DFT results

## CoNi2Cu (space group P-6m2), on the lattice of RuNi2Cu
DFT (PBE) results
theoretical E_gap: 0.00 eV

## HfPtS2Se2, 2D sheet, +0.8% biaxial strain in its plane
DFT (PBEsol) results
theoretical E_gap: 0.56 eV

## monoclinic Ga3AlP2As2 (space group Cm), +1.5% uniaxial strain along [001]
HSEsol results
theoretical E_gap: 1.69 eV

## NaAgTa2O6 (space group R3), at 2 GPa
DFT (PBEsol) results
theoretical E_gap: 1.89 eV

## monoclinic ordered Sn0.125Si0.875C (space group Cm), +4.5% shear strain between [001] and [010]
HSE06@PBE results
theoretical E_gap: 2.22 eV

## orthorhombic GaAl2Bi3 (space group Imm2)
r2SCAN meta-GGA results
theoretical E_gap: 0.00 eV

## tetragonal ordered Sc0.6In0.4N (space group I4/mmm)
r2SCAN meta-GGA results
theoretical E_gap: 0.68 eV

## rhombohedral CaPbPt3O8 (space group R3m), +3% uniaxial strain along [11-20], other dimensions held
DFT-LDA results
theoretical E_gap: 0.21 eV

## trigonal Sc2Ge2Te5 (space group P-3m1), +4.5% biaxial strain in the (0001) plane, other dimensions held
rev-vdW-DF2 results
theoretical E_gap: 0.78 eV

## monoclinic NiAs2 (space group C2/c), +3% uniaxial strain along [001]
GW (G0W0@PBE) results
remark: doubtful: the step to a band edge, which was taken from another method's bands, may not hold here
theoretical E_gap: 0.25 eV
measured: unstrained NiAs2 (β, rammelsbergite, marcasite type, Pnnm): band gap = 0.05 eV (ceramic, thermal gap, approximate, from data at 400-500 K, resistivity vs temperature)

## BiCl3, 2D sheet
HSE06 hybrid DFT results
theoretical E_gap: 4.37 eV

## cubic ordered Cd0.75Zn0.25Se (space group P-43m)
HSEsol results
theoretical E_gap: 1.61 eV

## HgZnSeTe (space group P3m1)
PBE0 results
theoretical E_gap: 1.32 eV

## tetragonal ordered HgSe0.4Te0.6 (space group I-4m2)
AM05+U results
theoretical E_gap: 0.00 eV

## monoclinic CoAgCu2 (space group C2/m), +2% biaxial strain in the (001) plane
DFT (PBE) results
theoretical E_gap: 0.00 eV

## tetragonal Ba2ZrSnO6 (space group P4/mmm)
AM05 results
theoretical E_gap: 2.32 eV
measured: BaZr0.5Sn0.5O3 (alloy, Pm-3m): band gap = 4.2 eV (UV-vis diffuse reflectance at room temperature)

## rhombohedral ordered Sr0.5Ca0.5O (space group R-3m), at 2 GPa
HSE06@PBE results
theoretical E_gap: 5.21 eV

## trigonal Na2BaMgP2O8 (space group P-3), -1.5% biaxial strain in the (0001) plane
revPBE results
theoretical E_gap: 5.39 eV

## monoclinic SnGeSi6O16 (space group C2), -2% biaxial strain in the (010) plane
DFT (PBEsol) results
theoretical E_gap: 3.93 eV

## VHf2TaO8 (space group Cmm2)
HSE06 hybrid DFT results
theoretical E_gap: 2.84 eV

## rhombohedral ZnSnO3 (space group R3c), -2.4% biaxial strain in the (0001) plane
PBE0@PBE results
theoretical E_gap: 3.63 eV
measured: unstrained ZnSnO3 (R3c): band gap = 3.4 eV

## SiGe (space group Pm)
HSE06 hybrid DFT results
theoretical E_gap: 1.13 eV
measured: Si0.5Ge0.5 (alloy, amorphous): optical gap = 1.43 eV (film, hydrogenated a-Si,Ge:H, about 50 at.% Ge, magnetron sputtered, Tauc plot)

## trigonal SnGe2SeTe2 (space group P3m1), +1.5% biaxial strain in the (0001) plane
DFT (PBEsol) results
theoretical E_gap: 0.29 eV

## tetragonal Nb2MnB2 (space group P4/mbm)
DFT-LDA results
theoretical E_gap: 0.00 eV